First-principles data

La6Ge2I5Br2 (C2/m) by r2SCAN+rVV10 -> cell volume per atom 36.5 Å^3/atom
ordered Ba0.5Ca0.5 (Pm-3m) by DFT (r2SCAN) -> cell volume per atom 54.7 Å^3/atom
Ca2MgTl3 (P-3m1) by DFT-PBEsol -> cell volume per atom 26.3 Å^3/atom
Sn5AsSe4 (I4/m) by DFT (r2SCAN) -> cell volume per atom 26.4 Å^3/atom
RbAsO2 (Pbcm) by DFT (r2SCAN) -> cell volume per atom 19.9 Å^3/atom; vs measured: volume 19.13 Å³/atom (diffraction)
YInS3 (R3m) by r2SCAN+rVV10 -> cell volume per atom 25.3 Å^3/atom
Ba3I5Cl (Imm2) by r2SCAN+rVV10 -> cell volume per atom 44.5 Å^3/atom
Sn2IF3 (Cmcm) by r2SCAN+rVV10 -> cell volume per atom 22.0 Å^3/atom; vs measured: volume 22.97 Å³/atom (diffraction)
NaZr3Te3 (P6_3/m) by r2SCAN+rVV10 -> cell volume per atom 28.9 Å^3/atom
LiReGa2 (I4/mmm) by DFT (r2SCAN) -> cell volume per atom 13.5 Å^3/atom
LiIrS2 (R-3m) by r2SCAN+rVV10 -> cell volume per atom 15.8 Å^3/atom
TaMoSe (P4/nmm) by r2SCAN+D4 -> cell volume per atom 18.5 Å^3/atom
Mn3NbO6 (P1) by r2SCAN+rVV10 -> cell volume per atom 11.0 Å^3/atom
PdGeS3 (C2/m) by hybrid DFT (HSE06) -> cell volume per atom 26.5 Å^3/atom
TlICl (P4/nmm) by r2SCAN+rVV10 -> cell volume per atom 34.4 Å^3/atom
CaPdSi (Pnma) by DFT-PBE -> cell volume per atom 19.2 Å^3/atom